Calculated properties

We ran PBE on Zr₂SbSi₃ in No. 12 (using the Zr₂GeSi₃ cell parameters) and found that its mean nearest-neighbor separation is 2.542 Å and its ⟨dNN⟩ (Sb site, 8-fold coordination) is 2.842 Å.
We ran r2SCAN on NaCuH₂Se₂ in No. 49 (remark: doubtful: it relaxed to a cell whose proportions differ from the given one's by over 8%) and found that its volume per atom is 18.8 Å³ per atom.
When MnCo₄Ni₃ in No. 115 (-1% uniaxial strain parallel to [001]) is calculated with PBEsol, the magnetization M is 1.43 μB per atom.
When HfZrGe₂O₈ in No. 12 is calculated with PBE, the computed lowest direct bandgap is 1.399 eV.
As measured, unstrained YCo5 (P6/mmm) has a = 4.935, c = 3.964 Å. As measured, unstrained YCo5 (hexagonal, P6/mmm) has a density of 7.69 g/cm³. When YCo₅ in No. 191 (-1.5% uniaxial strain parallel to [0001]) is calculated with PBEsol, the cell parameter a is 4.854 Å, the lattice parameter c is 3.836 Å, the theoretical density is 8.138 g/cm3, the mean nearest-neighbor separation is 2.446 Å, the min. Y–1NN distance is 2.802 Å and the largest Y–ligand distance in the first coordination shell is 3.093 Å.
We ran PBE on ordered AuAl₁.₂₅Ga₀.₇₅ in No. 215 and found that its DOS within ~0.4 eV of EF is 0.321 states/eV per atom.
When NaLiTi₂O₄ in No. 12 (+1% biaxial strain parallel to (001)) is calculated with PBEsol, the volume per atom is 9.9 Å³ per atom.
When TiNbCN in No. 160 is calculated with PBEsol, the DOS within ~0.2 eV of EF is 0.349 states/eV per atom and the ⟨vF⟩ is 6.195 10⁵ m/s.
When scandium monotelluride in No. 225 (using the ScSe cell parameters) is calculated with PBEsol, the mean nearest-neighbor separation is 2.701 Å and the ⟨dNN⟩ (Te site, 6-fold coordination) is 2.701 Å.
When Pb₂HfSnO₆ in No. 25 is calculated with PBE (remark: doubtful), the directionally averaged hole effective mass (harmonic mean) is 0.679 m_0.
We ran PBEsol on HfVTiO₆ in No. 156 (under an applied pressure of 5 GPa) and found that its magnetization M is 0.11 μB per atom.
When wurtzite gallium(III) antimonide in No. 186 (+2% biaxial strain parallel to (10-10)) is calculated with PBEsol+D3(BJ), the volume per atom is 28.3 Å³ per atom.
When CsCl-type ruthenium monoaluminide (+1% biaxial strain parallel to (111)) is calculated with LDA (remark: without LO-TO splitting), the maximum zone-center phonon frequency (no LO-TO splitting) is 334 1/cm.
When ordered Si₀.₅Ge₀.₅ in No. 160 (-0.5% biaxial strain parallel to (0001)) is calculated with PBEsol, the relative change in the (0001) interplanar spacing is 0.213 %.
When ordered Sn₀.₅Ge₀.₅N in No. 46 is calculated with PBE0@PBE, the computed E_gap is 1.89 eV.
We ran PBEsol on VNbO₄ in No. 65 (+2.4% biaxial strain parallel to (001)) and found that its computed E_gap is 0.00 eV.
When InGa₄Al₃Sb₈ in No. 160 (-1.2% biaxial strain parallel to (10-10)) is calculated with PBEsol, the E_strain is 2.849 meV atom⁻¹ and the average in-plane stress (tensile positive) is -1.237 GPa.
We ran LDA on Al₂B₃N₂P₃ in No. 8 (+3% uniaxial strain parallel to [010]) and found that its DOS within ~0.2 eV of EF is 0.119 states/eV per atom and its uniaxial stress (tension positive) is 8.638 GPa.
When ZnCdGaAl₃O₈ in No. 160 (+0.75% biaxial strain parallel to (0001)) is calculated with PBEsol, the lowest optical phonon frequency at Γ (imaginary shown as negative) is 146.8 1/cm.
When Mn2Co4SnSb in R-3m (on the lattice of Mn2Co4GeSb) is calculated with PBE, the computed E_gap is 0.00 eV.
We ran PET-OMat-S (machine-learned potential) on D03 Mn₃Ga (remark: not the ground state) and found that its ΔHf is -0.07 eV/atom.
As measured, HfSiO4 (I41/amd) has a highest zone-centre phonon of 1018 cm⁻¹ (Raman spectroscopy). When HfSiO4 in F-43m is calculated with PBE (remark: without LO-TO splitting), the maximum zone-center phonon frequency (no LO-TO splitting) is 1044 1/cm.
When In₄PAs₂Sb in No. 25 (-2.4% biaxial strain parallel to (001)) is calculated with LDA, the E_strain is 8.293 meV atom⁻¹ and the average in-plane stress (tensile positive) is -2.003 GPa.
We ran PBEsol on Ca3VO4 in Pm-3m and found that its theoretical density is 3.940 g/cm3, its mean nearest-neighbor separation is 2.314 Å, its cell parameter a is 4.628 Å and its ⟨dNN⟩ (Ca site, 6-fold coordination) is 2.314 Å.
We ran PBE on Pb₂TiSnO₆ in No. 25 (-1% biaxial strain parallel to (001)) and found that its cell parameter a is 3.994 Å, its b is 7.923 Å, its lattice parameter c is 4.423 Å, its theoretical density is 8.033 g/cm3, its mean nearest-neighbor separation is 2.058 Å and its min. Sn–1NN distance is 2.014 Å.
When GaAl₅P₃As₃ in No. 156 (+2% biaxial strain parallel to (0001)) is calculated with PBEsol, the lowest optical phonon frequency at Γ (imaginary shown as negative) is 48.97 1/cm.
We ran LDA on zinc-blende boron monophosphide in No. 216 (-1.5% biaxial strain parallel to (001)) and found that its E_strain is 6.608 meV atom⁻¹ and its average in-plane stress (tensile positive) is -6.385 GPa.
When AgAuCuIn in P3m1 is calculated with PET-MAD-S 1.6 (machine-learned potential), the Hill shear modulus is 19.91 GPa, the isotropic Young's modulus in the Voigt–Reuss–Hill (VRH) scheme is 55.82 GPa, the c11 is 103.8 GPa, the c12 is 83.04 GPa, the c13 is 86.83 GPa and the c33 is 150.2 GPa.
We ran MACE-MPA-0 (machine-learned potential) on V₂CO in No. 166 (-1% biaxial strain parallel to (0001)) and found that its E_strain is 2.084 meV atom⁻¹ and its average in-plane stress (tensile positive) is -3.162 GPa.
When beta-quartz silicon dioxide ((10-10) plane strained biaxially by +2%, remaining dimensions unchanged) is calculated with r2SCAN (remark: doubtful), the directionally averaged hole effective mass (harmonic mean) is 2.742 m_0.
We ran rSCAN on TiGeSi₂O₈ in No. 71 (-2% biaxial strain parallel to (100)) (remark: doubtful: the result may have an error that comes from the set-up or the analysis) and found that its average in-plane stress (tensile positive) is -9.989 GPa.
We ran PBEsol on In2GaN3 in Cm (-1% biaxial strain in the (010) plane) (remark: doubtful: the gap is so narrow that the bands may be inverted) and found that its electron effective mass m* is 0.04 m_0.